CaMg11Pd intermetallic (C2/m) by DFT-r2SCAN → lattice constant a 5.747 Å, lattice constant b 14.40 Å, lattice constant c 7.650 Å
strontium iridium oxide (Sr4IrO6) (R-3c) by optB88-vdW (remark: doubtful: it includes the strain energy of another functional's geometry) → energy of formation -2.73 eV per atom
Mg3La3AuIn2 intermetallic (P31m), neutral La vacancy (VLa), 27-atom supercell by AM05 → density of states within about 0.4 eV of the Fermi level 0.883 states/eV per atom
Mg3Sc12Zr (P4/mmm), Cd substituting for Sc (site 2 of 5), 1 in 24 by DFT-r2SCAN → density of states within about 0.4 eV of the Fermi level 1.479 states/eV per atom
Ti5Co6Zn intermetallic (Immm), (001) surface, 6.2 Å slab by DFT-PBEsol → density of states within about 0.2 eV of the Fermi level 0.818 states/eV per atom, largest spin moment on one atom 0.000 μB
Zr3GeSi (C2/m), neutral Zr vacancy (VZr) (next to 4 Ge and 2 Si), 30-atom simulation cell, with respect to the elemental phases by DFT-PBEsol → defect formation energy 4.10 eV
niobium aluminum carbide (NbAlC) (P4/nmm) by DFT-PBEsol → volume 13.1 Å³ per atom
Sr3Pd8Au (C2/m), neutral Sr vacancy (20-fold site), 36-atom cell by DFT-HSE06 → density of states within about 0.4 eV of the Fermi level 0.455 states/eV per atom
titanium telluride (TiTe4) (P4/mcc), (110) surface, 9.1 Å slab by DFT-r2SCAN → ionization potential 4.75 eV
Mg2PdAu6 intermetallic (C2/m) by PET-OMat-S (machine-learned potential) → bulk modulus 115 GPa
WCr2 intermetallic (P6_3/mmc), (10-10) surface, 4.1 Å slab by HISS → work function 4.91 eV
ordered Sn0.0625Si0.4375Ge0.5 (P3m1), neutral Sn-on-Si antisite defect (SnSi) (site 1 of 3), 32-atom simulation cell, with respect to the elemental phases by mBEEF (remark: doubtful: it includes the strain energy of another functional's geometry) → defect formation energy 0.28 eV
Ba3In2O4S2 (I4/mmm), neutral O vacancy (VO), 33-atom simulation cell, with respect to the elemental phases by DFT-PBEsol → defect formation energy 3.13 eV
YScAlInN4 (P2/m), neutral Y-on-Sc antisite defect (YSc), 32-atom supercell by DFT-HSE06 → calculated widest gap near the Fermi level 2.545 eV, calculated gap between filled and empty levels 2.545 eV
ordered In0.2Al0.8P0.4As0.6 (I-4m2) by DFT-HSE06 → calculated widest gap near the Fermi level 1.942 eV, calculated gap between filled and empty levels 1.942 eV
HgGaTeI (P3m1) by r2SCAN+rVV10 → volume 33.1 Å³ per atom
La2Cu3Al intermetallic (P6_3/mmc) by DFT-PBEsol → volume 18.6 Å³ per atom
Sc4IrAl3 intermetallic (Pmmm) by r2SCAN+SOC → density of states within about 0.4 eV of the Fermi level 0.381 states/eV per atom
La2Rh4GaSn3 (P-4m2), neutral Sn vacancy (5-fold site), 30-atom cell by r2SCAN+SOC → density of states within about 0.4 eV of the Fermi level 0.634 states/eV per atom
Ta3Sn intermetallic (Pm-3n), Ta-site Hf (HfTa), 1 out of 24 by DFT-PBEsol → density of states within about 0.4 eV of the Fermi level 1.003 states/eV per atom
ordered Mg0.625Cd0.375S (P-4), Cd-site Au (AuCd) (site 1 of 2), 1 out of 6 by DFT (LDA) (remark: doubtful: the moment doesn't fit the electron count, so bands are partly filled on this k-mesh) → calculated widest gap near the Fermi level 1.572 eV, calculated gap between filled and empty levels 0.000 eV
BaIrO3 (P63mc) by DFT-PBEsol → volume 14.5 Å³ per atom [experiment: BaIrO3 (Pm-3m): volume = 13.79 Å³/atom (diffraction)]
α-triphosphorus pentanitride (C2/c), N-site Si (SiN) (site 3 of 3), 1 out of 30 by DFT-r2SCAN (remark: doubtful: two programs disagree under PBEsol) → substitution energy 5.35 eV
Y2ZnSn (P21/m), (010) surface, 8.4 Å film by SOGGA → work function 3.23 eV